First-principles data

Formula; Space group; Method; Remark; net spin moment [μ_B/atom]; measured
K2In4O7; P-31m; DFT-r2SCAN; -; 0.0; -
Mn4F13; P1; r2SCAN+rVV10; the magnetic order is undecided; 0.1; -
SmScAs; P4/nmm; DFT-PBE; 4f moments left out; 0.0; -
Cs4PdPb4; C2/c; DFT-r2SCAN; -; 0.0; -
CrCl3; P63/mcm; r2SCAN+U+rVV10; -; 0.0; CrCl3 (rhombohedral low-temperature phase, R-3): saturation moment per atom 0.75 μB (in a saturating field, 2 K, magnetization)
PdPt2B2; P63/mmc; DFT-r2SCAN; -; 0.0; -
alpha-FeF3; -; DFT-PBE; -; 0.0; -
TmNi4B4; P42/n; DFT-PBE; 4f moments left out; 0.0; -
Tl2SeO3; P-3m1; r2SCAN+rVV10; -; 0.0; -
NaCuGe2O6; Cm; r2SCAN+rVV10; the magnetic order is undecided; 0.2; -
AcThO2N; P3m1; DFT-r2SCAN; -; 0.0; -
NiBe3; P4/mmm; DFT-r2SCAN; -; 0.0; -
Li4PtHgGe2; R3m; DFT-r2SCAN; -; 0.0; -
CePt2Si2; P4/nmm; DFT-PBE; -; 0.0; -
RbCu2TaSe4; Ama2; DFT-r2SCAN; -; 0.0; -
PbCuBS3; C2/m; DFT-r2SCAN; -; 0.0; -